Calculated properties

ordered AlP₀.₂₅As₀.₇₅ (P3m1) | HSE06 | calculated Eg^dir: 2.495 eV
AlGa₂P₂As (P3m1) | HSE06 | calculated Eg^dir: 2.058 eV
CaHBO₃ (P2₁/c), +2% biaxial strain in the (001) plane | HSE06@PBE | calculated Eg^dir: 6.583 eV
ordered MoSe₀.₅Te₁.₅ (P3m1), +1% uniaxial strain along [0001] | HSE06@PBE | calculated Eg^dir: 1.249 eV
BaAl2ZrO6 (P4/mmm) | HSE06@PBE | calculated Eg^dir: 4.082 eV
cubic HfSnO₃ | PBE | calculated Eg^dir: 1.773 eV
ordered Ga₀.₂₅Al₀.₇₅N (P3m1), +1.6% uniaxial strain along [0001], other dimensions held | PBEsol | calculated Eg^dir: 3.017 eV [observed: Ga0.25Al0.75N (alloy, wurtzite, P63mc): band gap 5.25 eV (film, 300 K, deep-UV photoluminescence)]
TiZrHf₂O₈ (Pm) | GLLB-SC | calculated Eg^dir: 5.150 eV
TlBiS2 (R-3m) | PW91 | calculated Eg^dir: 0.524 eV [observed: band gap 0.4 eV]
ordered In₀.₅Ga₀.₅P (P3m1), +0.8% biaxial strain in the (0001) plane | HSE06@PBE | calculated Eg^dir: 1.100 eV [observed: unstrained In0.5Ga0.5P (alloy, F-43m): band gap 1.98 eV]
MoO2, sheet | optB88-vdW | calculated Eg^dir: 1.004 eV
ordered Si₂.₅Ge₀.₅N₄ (Pm), +3% biaxial strain in the (001) plane | PBEsol | calculated Eg^dir: 3.652 eV
Zn₄S₂SeTe (P3m1), +4.5% uniaxial strain along [0001], other dimensions held | PBE+D3(BJ) (remark: doubtful: the gap is so narrow that the bands may be crossed or inverted) | calculated Eg^dir: 0.071 eV
TlBiSeTe (R3m), -3% biaxial strain in the (0001) plane | revPBE (remark: doubtful: the gap is so narrow that the bands may be crossed or inverted) | calculated Eg^dir: 0.364 eV
4H-silicon carbide, +1.5% biaxial strain in the (0001) plane | PW91 | calculated Eg^dir: 3.403 eV [observed: unstrained SiC (cubic, F-43m): smallest direct gap 6.0 eV (300 K)]
gallium(II) sulfide (P6₃mc) | LDA | calculated Eg^dir: 1.312 eV [observed: GaS (P63/mmc): smallest direct gap 3.05 eV]
AlInCu₂O₄ (P3̄m1) | r2SCAN | calculated Eg^dir: 1.796 eV
H2CdO2 (P-3m1), -1.5% uniaxial strain along [0001], other dimensions held | GW (G0W0@PBE) | calculated Eg^dir: 3.786 eV
ZrHfSr₂O₆ (Pmm2) | PBEsol | calculated Eg^dir: 3.764 eV
ordered Ge₀.₂₅Si₀.₇₅ (P3m1) | GW (G0W0@PBE) | calculated Eg^dir: 1.206 eV
tetragonal PbTiO3 (P4mm), +3% biaxial strain in the (110) plane | r²SCAN0 (remark: doubtful: the step to a band edge, which was taken from another method's bands, may not hold here) | calculated Eg^dir: 4.954 eV
wurtzite SiGe (P63mc) | GFN1-xTB (tight binding) | calculated Eg^dir: 1.050 eV
Ti₂SrSnO₆ (P4mm) | PBE+U (remark: doubtful: it relaxed to a cell whose proportions differ from the given one's by over 8%) | calculated Eg^dir: 2.186 eV
Cd₅PbS₂Se₄ (Cm) | HSE06@PBE | calculated Eg^dir: 2.180 eV